Formula & Space group & System & Functional & Remark & Cell volume per atom [A^3/atom] & measured \\
\hline
AlP & P4$_{2}$/mnm & - & DFT-r2SCAN & - & 21.5 & - \\
Ga4Te3Se3 & P1 & at 4 GPa & HISS & - & 25.8 & - \\
Mg$_{4}$AgAl & I422 & - & SCAN & - & 20.3 & - \\
L12 NbRu$_{3}$ & - & - & SCAN+rVV10 & - & 14.3 & - \\
Al$_{3}$PAs$_{2}$ & I$\bar{4}$m2 & biaxially strained by -2% in the (001) plane & SG4 & - & 21.5 & - \\
MgIn & P4/mmm & - & TM & - & 22.0 & volume 23.03 Å³/atom (diffraction) \\
Rh$_{2}$ZnIn & P4/mmm & biaxially strained by +2% in the (110) plane & DFT-PBEsol & - & 15.0 & - \\
ScIn$_{2}$N$_{3}$ & P$\bar{3}$m1 & biaxially strained by -2.25% in the (0001) plane & DFT-r2SCAN & - & 11.9 & - \\
ZnCdPb$_{2}$P$_{3}$As & P1 & - & DFT-PBEsol & - & 25.6 & - \\
NaLi$_{2}$AgI$_{4}$ & I$\bar{4}$2m & -1.5% uniaxial strain parallel to [110] & DFT-PBEsol & - & 34.8 & - \\
Ag2FeBr4 & Cmmm & - & DFT-PBEsol & - & 25.0 & - \\
CN$_{2}$OS$_{2}$ & P2$_{1}$2$_{1}$2$_{1}$ & at p = 1 GPa & PBEsol+D3 & doubtful: it relaxed to a cell whose proportions differ from the given one's by over 8% & 14.5 & - \\
K5ClI4 & Immm & - & PET-MAD-S 1.6 (machine-learned potential) & - & 41.5 & - \\
Hf2TiZr6Ag3 & Cmmm & +3% biaxial strain in the (001) plane & DFT-HSE06 & - & 21.6 & - \\
Mg$_{3}$CdS$_{4}$ & P$\bar{4}$3m & -0.75% uniaxial strain parallel to [001] & HSEsol & - & 22.8 & - \\
ZrIr & Cmcm & - & DFT-HSE06 & - & 17.5 & ZrIr (Pm-3m): volume 18.26 Å³/atom (diffraction) \\
CdSiP$_{2}$ chalcopyrite & - & +2.4% uniaxial strain parallel to [110] & DFT (LDA) & - & 20.7 & - \\
Ca$_{4}$CdCuO$_{6}$ & C2/m & - & MACE-MPA-0 (machine-learned potential) & - & 13.8 & - \\
MoIr$_{2}$Cu & I4/mmm & - & DFT (LDA) & - & 13.5 & - \\
TaRu$_{2}$Co & P4/mmm & - & DFT-PBEsol & - & 13.5 & - \\
MgO2 & Pa-3 & - & rMS-RPBEl & - & 9.9 & - \\
CaMg$_{2}$Pd$_{2}$ & I4/mmm & - & DFT-r2SCAN & - & 20.8 & - \\
ZnPbP2 & I-42d & +3% biaxial strain in the (001) plane & r2SCAN+rVV10 & - & 24.2 & - \\
SrCaBr$_{2}$ & R$\bar{3}$m & - & DFT-PBEsol & - & 37.9 & - \\